AM05 predicts that LaLuAg2O6 (R32) has a calculated energy band gap of 0.00 eV.
r2SCAN meta-GGA gives Mg3La4Ge (P4/mmm) a mean atomic volume of 30.1 Å³ per atom.
DFT (PBEsol) predicts that B2 MgLa (Pm-3m) has a C44 of 38.69 GPa and a ν_VRH of 0.261.
PET-OMat-S (machine-learned potential) predicts that PuIn2 (Cmmm) (+1.5% (100) biaxial strain) (remark: not the ground state) has a mean atomic volume of 26.0 Å³ per atom.
PBEsol+DMFT gives FeAlSn (I4mm) a largest persistent d-electron local moment in the paramagnet of 0.901 Bohr magnetons, a maximum instantaneous local moment of a d shell of 1.845 Bohr magnetons and an effective mass enhancement of 2.888.
PBE0-1/3 predicts that MgHg4SeTe4 (R3m) has a calculated minimum vertical band gap of 1.031 eV.
HSE06 hybrid DFT gives ordered In0.75Al0.25Sb (R-3m) a density of electronic states g(E) within roughly 0.2 eV on either side of the Fermi level of 0.463 states/eV per atom.
PET-OMat-S (machine-learned potential) gives Ga5AlAs4Sb2 (P3m1) a mean atomic volume of 25.8 Å³ per atom.
HSE06 hybrid DFT predicts that Nb2Ru3Sn2 (R3m) has a mean atomic volume of 17.2 Å³ per atom.
GAM gives LiIn2GaI4 (P2/m) (remark: doubtful) an electron effective mass m* of 0.37 mₑ.
HSE12 predicts that lithium aluminum selenide (I-42d) has a calculated energy band gap of 4.28 eV. In the lab, LiAlSe2 (Pna21) shows a band gap of 3.6 eV (powder, optical band gap).
rVV10 gives AlGa3Sn4Te4 (Pm) a mean atomic volume of 33.7 Å³ per atom.
r2SCAN meta-GGA predicts that InGaAlSb3 (P3m1) has a mean atomic volume of 31.2 Å³ per atom.
r2SCAN meta-GGA gives strontium hexafluorogermanate (Fm-3m) a formation energy per atom of -3.30 eV/atom.
DFT (PBEsol) gives Mn5Ga2Ge (I-4m2) (+1% biaxial strain in the (001) plane) (remark: not the ground state) an a-axis lattice constant of 3.751 Å, a length of lattice vector c of 13.89 Å, a theoretical density of 8.274 g/cm³, an average nearest-neighbor distance of 2.530 Å, a min. Mn–1NN distance of 2.526 Å and a maximum first-shell Mn–neighbour separation r_max of 2.653 Å.
SevenNet-l3i5 (machine-learned potential) predicts that ordered Pd4Se0.5S0.5 (P-4) (+1.6% uniaxial deformation along [100]) has a mean atomic volume of 15.8 Å³ per atom.